| formula | space group | case | functional | remark | result | lab value |
|---|---|---|---|---|---|---|
| ZrPd4Au4 | No. 139 | - | DFT (r2SCAN) | - | volume 16.6 Å³ per atom | - |
| h-MnInO3 | No. 185 | - | r2SCAN+U | - | volume 11.6 Å³ per atom | - |
| hexagonal ZnTe | No. 186 | (11-20)-oriented surface | the study of adsorption in HSE06 (starting from r2SCAN's structures) | - | adsorption energy of CO by HSE06 -0.16 eV | - |
| Cu2MgIn2S5 | C2221 | - | hybrid DFT (HSE06) | - | calculated least direct gap 1.60 eV | - |
| U3Fe2Ge7 | No. 65 | - | DFT (r2SCAN) | - | energy of the cheapest swap of two unlike atoms 1.76 eV | - |
| Sc4As3Te | Cmmm | - | DFT (PBEsol) | - | net magnetic moment 0.00 μB per atom | - |
| hcp Al | No. 194 | - | DFT (r2SCAN) | - | volume 16.0 Å³ per atom | Al (Fm-3m): volume = 16.60 Å³/atom (diffraction) |
| MgNi7B16O32 | No. 5 | - | r2SCAN+U | - | volume 7.7 Å³ per atom | - |
| tetragonal WSi2 | I4/mmm | interstitial N | DFT (r2SCAN) | - | binding energy of one added N atom -3.13 eV; volume that one added N atom takes up 10.0 Å³; change of the cell's net moment with one N atom added 0.00 μB | - |
| KNaTiO3 | C2/c | (110) surface | DD-RSH-CAM, as a correction to r2SCAN+rVV10 | - | ionisation energy by DD-RSH-CAM 6.22 eV; electron affinity by DD-RSH-CAM -1.67 eV | - |
| Zr6O2N | No. 58 | C in an interstitial position | DFT (r2SCAN) | - | binding energy of one added C atom 1.41 eV; volume that one added C atom takes up 3.8 Å³; change of the cell's net moment with one C atom added 0.00 μB | - |
| pyrochlore Y2Ti2O7 | Fd-3m | - | hybrid DFT (HSE06) | - | calculated least direct gap 4.56 eV; density 5.02 g/cm³; energy above competing phases -5 meV/atom | density = 5.03 g/cm³ (pyrochlore, directly measured density) |
| Sn2P2S6 | No. 148 | - | DD-r2SCANH with spin-orbit coupling | - | calculated band gap 2.22 eV | - |
| Hf24InSi15 | No. 44 | (011)-oriented surface | DFT (r2SCAN) | - | surface energy 2.10 J/m² | - |
| RuIr2 | No. 164 | - | DFT (r2SCAN) | - | elongation of the equilibrium shape 1; flatness of the equilibrium shape 1.155; mean surface energy of the equilibrium shape 2.61 J/m²; formation energy of a 5 nm particle 0.282 eV per atom | - |
| PbGeS2 | No. 14 | - | HSE06+D3 | - | net magnetic moment 0.00 μB per atom | - |
| Ra2Ti3Ta4O18 | No. 14 | start: r²SCAN | GW (G0W0 from r2SCAN) | - | calculated band gap 4.90 eV | - |
| Cu2HfSe3 | No. 12 | - | DFT (r2SCAN) | - | formation energy -0.86 eV per atom | - |
| HfMn3 | No. 156 | - | DFT (PBEsol) | - | volume 12.9 Å³ per atom | - |
| TiFe31Pd32 | No. 139 | - | DFT (r2SCAN) | - | net magnetic moment 1.68 μB per atom | - |
| monazite-type LaAsO4 | No. 14 | - | r2SCAN+rVV10 | - | mean electron effective mass 0.56 electron masses | - |
| Ti2TaTl | No. 123 | - | DFT (r2SCAN) | - | shear modulus 55 GPa; Young's modulus 144 GPa | - |
| dolomite-type SrSn(BO3)2 | No. 148 | start: r²SCAN | G0W0 from r2SCAN | - | least direct gap by G0W0 from r2SCAN 7.45 eV; excess of the least direct gap over the band gap by G0W0 from r2SCAN 0.53 eV | - |
| Cs2K2TeO5 | No. 136 | Al in an interstitial position | DFT (r2SCAN) | with the framework broken | binding energy of one added Al atom 2.44 eV | - |